Calculated properties

- Co2PdPtFe8 in C2/m: optPBE-vdW (remark: doubtful: it includes the strain energy of another functional's geometry) energy of formation 0.04 eV/atom
- Br1 H1 Pb1 Se1 in #186: HSE06 energy of formation -0.52 eV/atom
- AuSbTe2 in Cmmm: PBEsol energy of formation -0.03 eV/atom
- S4 Sb1 Sc3 Te2 in #8: HSE06 energy of formation -1.29 eV/atom
- HfZrSbAs in P-3m1: AM05 (remark: doubtful: it includes the strain energy of another functional's geometry) energy of formation -0.93 eV/atom
- Ir2 Ta2 Zn1 in #127: AM05 (remark: doubtful: it includes the strain energy of another functional's geometry) energy of formation -0.32 eV/atom
- HgWO4 in Cmcm: PBEsol energy of formation -1.55 eV/atom; vs measured: HgWO4 (C2/c): formation enthalpy -937 kJ/mol (298 K)
- Ag1 S2 Tm1 in #166: r2SCAN energy of formation -1.44 eV/atom
- Nb1 S2 Se2 Ta1 in #12: r2SCAN+D3(BJ) energy of formation -1.09 eV/atom
- Ag2 Au1 Sn2 in #51: r2SCAN energy of formation 0.08 eV/atom
- Ir3 Re1 in #194: PBEsol energy of formation -0.15 eV/atom
- HfVSnS6 in P3m1, spins ferromagnetic: rev-vdW-DF2 energy of formation -1.02 eV/atom
- Cr4 Mo1 Ta1 Ti2 in #47: HSE06 energy of formation 0.68 eV/atom
- Ca1 Mg1 P4 Pb2 in #82: PET-MAD-S 1.6+D3(BJ) (machine-learned potential) energy of formation -0.25 eV/atom
- Ag1 H5 Rb4 in #166: PBEsol energy of formation 0.03 eV/atom
- Cr1 F6 Sr1 in #225: SCAN (remark: doubtful: it includes the strain energy of another functional's geometry) energy of formation -3.30 eV/atom
- Co2 Cr1 Ge1 in #225: PBEsol energy of formation -0.14 eV/atom
- Hf6 Ta1 in #139: r2SCAN energy of formation 0.14 eV/atom
- BaSrRu2O6 in P3m1: TPSS (remark: doubtful: it includes the strain energy of another functional's geometry) energy of formation -1.81 eV/atom
- W3VS6Te2 in Imm2: r2SCAN (remark: doubtful: it includes the strain energy of another functional's geometry) energy of formation -0.71 eV/atom
- Cd1 Hg3 Se2 Te2 in #35: r2SCAN energy of formation -0.31 eV/atom
- L10 iron platinum: PBEsol energy of formation -0.21 eV/atom; vs measured: formation enthalpy -45.9 kJ/mol (give or take 0.02)
- Al2SSe2 in I41md: r2SCAN energy of formation -1.05 eV/atom
- Ag1 Ga1 Ni1 Sc1 in #187: r2SCAN energy of formation -0.41 eV/atom